DFT results

SevenNet-0 (machine-learned potential) gives GaAl₅SbAs₅ (P3m1) (ε_biax = -3% in the (0001) plane) a lowest optical phonon at the zone centre (negative if imaginary) of 34.32 cm⁻¹.

DFT (PBEsol) gives NaAgS (Cmme) a lowest optical phonon at the zone centre (negative if imaginary) of 34.08 cm⁻¹, a mean electronic relative permittivity of 4.649 and a long-wavelength refractive index (mean over directions) of 2.156.

As measured, GaS (P63/mmc) has a thermal conductivity of 10 W/(m K) (single crystal, in the basal plane, 295 K, steady-state heat flow). rVV10 gives hexagonal GaS a lowest optical phonon at the zone centre (negative if imaginary) of 24.02 cm⁻¹, a mean lattice thermal conductivity at 300 K of 18.20 W/(m K), a lattice thermal conductivity across the c axis at 300 K of 26.23 W/(m K) and a mean lattice thermal conductivity at 300 K with a single isotope of each element of 19.35 W/(m K).

r2SCAN meta-GGA gives RbClF₂ (R-3m) (fixed KClF₂ cell) a lowest optical phonon at the zone centre (negative if imaginary) of 85.26 cm⁻¹, a mean electronic relative permittivity of 2.138, a long-wavelength refractive index (mean over directions) of 1.462 and a birefringence (extraordinary less ordinary index) of 0.254.

r2SCAN meta-GGA predicts that α-Pt₂Si (sheared by +1.8% between the [110] and [001] axes) has a lowest optical phonon at the zone centre (negative if imaginary) of 136.3 cm⁻¹.

MACE-MPA-0 (machine-learned potential) predicts that Sr₂LuFeO₆ (Fm-3m) (remark: not the ground state) has a lowest optical phonon at the zone centre (negative if imaginary) of -122.6 cm⁻¹.

DFT (PBEsol) gives CdGa₂SnAs₄ (I-42m) a lowest optical phonon at the zone centre (negative if imaginary) of 54.20 cm⁻¹, a mean lattice thermal conductivity at 300 K of 10.22 W/(m K), a lattice thermal conductivity across the c axis at 300 K of 10.34 W/(m K), a lattice thermal conductivity along the c axis at 300 K of 9.975 W/(m K) and a mean lattice thermal conductivity at 300 K with a single isotope of each element of 10.40 W/(m K).

r2SCAN meta-GGA predicts that Cs₂MoO₂S₂ (C2/c) (ε_biax = -1.2% in the (001) plane) has a lowest optical phonon at the zone centre (negative if imaginary) of 26.12 cm⁻¹, a mean electronic relative permittivity of 3.240 and a long-wavelength refractive index (mean over directions) of 1.800.